When cubic NaBaCrH6 [F-43m] is calculated with DFT (r2SCAN), the average H2 desorption energy for complete release is 1.15 eV per molecule and the maximum mass loss as H2 is 2.77 %.

We ran DFT (PBE) on orthorhombic CrSeCl [Pnma] and found that its magnetization M is 0.00 Bohr magnetons per atom.

When monoclinic CuScPN3 [Cc] is calculated with hybrid DFT (HSE06), the calculated direct band gap is 2.98 eV and the mass density is 4.47 g/cm^3.

We ran hybrid DFT (HSE06) on orthorhombic BOF (boron oxyfluoride) [Amm2] and found that its calculated direct band gap is 8.98 eV.

We ran r2SCAN+rVV10 on tetragonal SrUF6 [P42/m] and found that its magnetization M is 0.00 Bohr magnetons per atom.

When rhombohedral NaLi2N [R-3m] is calculated with a learned potential, on a structure that the potential relaxed and DFT didn't, the mean atomic volume of the structure optimised with a machine-learned potential and not with DFT is 11.72 A^3/atom, the formation energy from a machine-learning potential on its own relaxed structure without DFT relaxation is -0.164 eV/atom and the MLIP energy above competing phases (MLIP-relaxed structure, no DFT relaxation) is 138 meV atom⁻¹. Experiment gives NaLi2N (Cmmm) a volume of 13.53 Å³/atom (diffraction).

When NiMn2VO6 [R3] is calculated with r2SCAN+rVV10, the magnetization M is 0.70 Bohr magnetons per atom.

We ran DFT (PBE) on L12 Fe3Ge and found that its atomic volume is 12.0 A^3/atom. In the lab, Fe3Ge (P63/mmc) shows a volume of 12.21 Å³/atom (diffraction).

We ran DFT (r2SCAN) on NaFeO3 [R-3] and found that its highest magnetic moment on any atom is 2.31 μB, its net magnetization is 0.00 T and its ferromagnetic stabilization energy relative to the lowest competing magnetic order is -100.8 meV per magnetic atom.

When Ca3Al2Si3O12 [Ia-3d] is calculated with DFT (r2SCAN), the magnetization M is 0.00 Bohr magnetons per atom.

We ran r2SCAN+rVV10 on monoclinic Gd3(OH)3S3·H2O [Cm] and found that its highest magnetic moment on any atom is 6.89 μB, its net magnetization is 0.00 T and its ferromagnetic stabilization energy relative to the lowest competing magnetic order is -2 meV per magnetic atom.

We ran r2SCAN+U on monoclinic Cs3Co2Fe3O10 [C2] and found that its highest magnetic moment on any atom is 3.57 μB, its net magnetization is 0.00 T and its ferromagnetic stabilization energy relative to the lowest competing magnetic order is -554.4 meV per magnetic atom.

We ran DFT (r2SCAN) on rhombohedral Ni5Si2Te8 [R-3m] and found that its E_form is -0.24 eV/atom.

When LiSrP [Pnma] is calculated with hybrid DFT (HSE06), the calculated direct band gap is 1.89 eV.

When trigonal K2Co5O9 [P-3m1] is calculated with the learned potential PET-OMATPES, at its own relaxed structure and not DFT's, the volume V from ML-potential-only geometry optimization is 11.86 A^3/atom, the formation energy from geometry optimization with a machine learning interatomic potential alone is -1.358 eV/atom and the ML-potential energy above competing phases at the potential's own optimised structure is 43 meV atom⁻¹.

When rhombohedral Zn2Cr3O8 [R-3m] (double counting: following, kelvin: 600) is calculated with PBEsol+DMFT at 600 K, paramagnetic, the DMFT band gap in the paramagnetic phase is 0.4 eV, the max. long-lived local moment m_z (DMFT, PM phase) is 2.0 μB and the largest instantaneous local magnetic moment along one axis from DMFT is 2.36 μB.